Computed values

HSE06 gives Pb-site Sn (next to 2 S and 4 Te) in Pb6SSeTe4 in P1 (1 in every 18 substituted) a computed max. energy gap near E_F of 1.026 eV and a computed E_gap (HOMO-LUMO) of 1.026 eV.

TASK predicts that a neutral La vacancy in LaZn3N3 in P63/mmc (42-atom cell) (remark: doubtful: the moment doesn't fit the electron count, so bands are partly filled on this k-mesh) has a computed max. energy gap near E_F of 1.758 eV and a computed E_gap (HOMO-LUMO) of 0.000 eV.

DD-PBE0 gives O-site S (1-fold site) in Mo2InRbO8 in P-3m1 (1 in every 24 substituted) a computed max. energy gap near E_F of 5.840 eV and a computed E_gap (HOMO-LUMO) of 5.840 eV.

HSE06 gives neutral Pt on the Ni site (site 2 of 3) in Ni3PtO6 in R3 (calculated in a cell of 40 atoms) a computed max. energy gap near E_F of 0.540 eV, a computed E_gap (HOMO-LUMO) of 0.484 eV, a net magnetic moment of the simulation cell (spin only) of 4 μ_B and a highest spin magnetic moment among all atomic sites of 1.729 μ_B.

PBEsol predicts that a neutral vacant Se site (site 8 of 8) in ordered Cd0.875Zn0.125Se in Cm (calculated in a cell of 32 atoms) has a computed max. energy gap near E_F of 1.079 eV and a computed E_gap (HOMO-LUMO) of 1.079 eV.

When InPO4 (Cmcm) is measured, the band gap is 4.5 eV (orthorhombic). WC gives CrVO4-type InPO4 in Cmcm a computed max. energy gap near E_F of 2.384 eV and a computed E_gap (HOMO-LUMO) of 2.384 eV.

HSE06+D3(BJ) gives H4CdCN2OCl2 in P-1 a computed max. energy gap near E_F of 4.945 eV and a computed E_gap (HOMO-LUMO) of 4.945 eV.

HISS gives GaAl2PSb2 in Cm a computed max. energy gap near E_F of 1.718 eV and a computed E_gap (HOMO-LUMO) of 1.718 eV.

PBEsol gives neutral Se on the S site (next to 4 Cd) in HgCd4S2Se3 in P1 (calculated in a cell of 30 atoms) a computed max. energy gap near E_F of 0.299 eV and a computed E_gap (HOMO-LUMO) of 0.299 eV.

Measurements on undoped AlF3 (R-3c) find a band gap of 11.0 eV (approximate value). GW (G₀W₀@r2SCAN) gives F-site O in alpha-AlF3 (1 in every 24 substituted) (remark: doubtful) a computed max. energy gap near E_F of 6.503 eV.

r2SCAN gives S-site I (site 3 of 3) in Ag4Rb2S3 in C2/m (1 in every 12 substituted) a computed max. energy gap near E_F of 0.271 eV and a computed E_gap (HOMO-LUMO) of 0.000 eV.

Measurements on undoped HfSiO4 (amorphous) find a band gap of 6.0 eV. HSE06 gives Ag substituting for Hf in HfSiO4 in I41/amd (1 in 6) (remark: doubtful: the moment doesn't fit the electron count, so bands are partly filled on this k-mesh) a computed max. energy gap near E_F of 4.686 eV, a computed E_gap (HOMO-LUMO) of 0.000 eV, a net magnetic moment of the simulation cell (spin only) of 1.5 μ_B and a highest spin magnetic moment among all atomic sites of 0.213 μ_B.

PBEsol predicts that a neutral O vacancy (site 1 of 4) in ScAgV2O7 in C2 (33-atom cell) has a computed max. energy gap near E_F of 1.846 eV and a computed E_gap (HOMO-LUMO) of 1.846 eV.

MS-PBEl gives a neutral vacant O site (next to 2 Mg) in Ac2MgO4 in I4/mmm (calculated in a cell of 35 atoms) a computed max. energy gap near E_F of 2.273 eV and a computed E_gap (HOMO-LUMO) of 0.689 eV.

HSE06 predicts that Zn13Al2Cd9O24 in Cm (short dopant–dopant distance) has a computed max. energy gap near E_F of 0.757 eV and a computed E_gap (HOMO-LUMO) of 0.000 eV.

HSE06 predicts that Ga-site In (site 1 of 2) in AlGaBAs3 in Pm (1 in every 4 substituted) has a computed max. energy gap near E_F of 1.122 eV and a computed E_gap (HOMO-LUMO) of 1.122 eV.

HSE06 predicts that W-site Cd in WBaO4 in C2/c (1 in every 4 substituted) (remark: doubtful) has a computed max. energy gap near E_F of 2.561 eV.

HSE06 gives Al-site In (9-fold site) in Al3Ru in P4_2/mnm (1 in every 24 substituted) a computed max. energy gap near E_F of 0.501 eV and a computed E_gap (HOMO-LUMO) of 0.501 eV.

DD-r2SCANH gives ordered CdS0.5Se0.5 in Pmm2 a computed max. energy gap near E_F of 2.101 eV and a computed E_gap (HOMO-LUMO) of 2.101 eV.

PBEsol gives a neutral Zn vacancy (site 1 of 5) in Mg2Zn5S7 in R3m (42-atom cell) (remark: doubtful: the moment doesn't fit the electron count, so bands are partly filled on this k-mesh) a computed max. energy gap near E_F of 1.967 eV and a computed E_gap (HOMO-LUMO) of 0.000 eV.

r2SCAN predicts that neutral Sc on the In site in InSc2N3 in Pmmm (calculated in a cell of 48 atoms) has a computed max. energy gap near E_F of 1.168 eV and a computed E_gap (HOMO-LUMO) of 1.168 eV.

PBEsol predicts that a neutral Cd vacancy (site 5 of 7) in Cd7Se6Te in R3m (42-atom cell) (remark: doubtful) has a computed max. energy gap near E_F of 0.277 eV.

RS-DDH gives Y2CN2O2 in P63/mmc a computed max. energy gap near E_F of 6.023 eV and a computed E_gap (HOMO-LUMO) of 6.023 eV.

HISS gives Sn2Sb2Se5 in P-3m1 a computed max. energy gap near E_F of 0.476 eV and a computed E_gap (HOMO-LUMO) of 0.476 eV.

DD-r2SCANH gives a neutral vacant Se site (site 1 of 2) in RhCsSe2 in R3m (calculated in a cell of 28 atoms) a computed max. energy gap near E_F of 0.906 eV and a computed E_gap (HOMO-LUMO) of 0.906 eV.

In the lab, SrLiBO3 (P21/c) shows an optical gap of 5.81 eV (powder, Gd-doped phosphor study, sol-gel, diffuse reflectance). DD-PBE0 predicts that SrLiBO3 in P2_1/c has a computed max. energy gap near E_F of 8.014 eV and a computed E_gap (HOMO-LUMO) of 8.014 eV.

DD-r2SCANH gives vanadium-site Ag in tetragonal zircon VBiO4 in I4_1/amd (1 in every 6 substituted) a computed max. energy gap near E_F of 1.592 eV, a computed E_gap (HOMO-LUMO) of 0.000 eV and a highest spin magnetic moment among all atomic sites of 0.564 μ_B.

PBE0-1/3 gives Te-site Se (site 1 of 2) in ordered PbS0.4Te0.6 in C2/m (1 in every 9 substituted) a computed max. energy gap near E_F of 1.909 eV and a computed E_gap (HOMO-LUMO) of 1.909 eV.

LDA gives a neutral Ti-on-I antisite in TiS2I2 in C2/m (30-atom cell) (remark: doubtful: the moment doesn't fit the electron count, so bands are partly filled on this k-mesh) a computed max. energy gap near E_F of 0.274 eV and a computed E_gap (HOMO-LUMO) of 0.000 eV.

Experiment gives Li3PO4 (Pnma) an optical gap of 8.16 eV (single crystal, 293 K, optical absorption edge at K = 100 cm-1). LDA predicts that β-Li3PO4 in Pmn21 has a computed max. energy gap near E_F of 5.995 eV and a computed E_gap (HOMO-LUMO) of 5.995 eV.

When Pb3O4 (P42/mbc) is measured, the band gap is 2.1 eV (n-type). revTPSS gives Pb3O4 in P42/mbc a computed max. energy gap near E_F of 1.252 eV and a computed E_gap (HOMO-LUMO) of 1.252 eV.

HSE06 predicts that Pb substituting for In in Hg2InAlCl4 in Cm (1 in 4) has a computed max. energy gap near E_F of 0.869 eV and a computed E_gap (HOMO-LUMO) of 0.000 eV.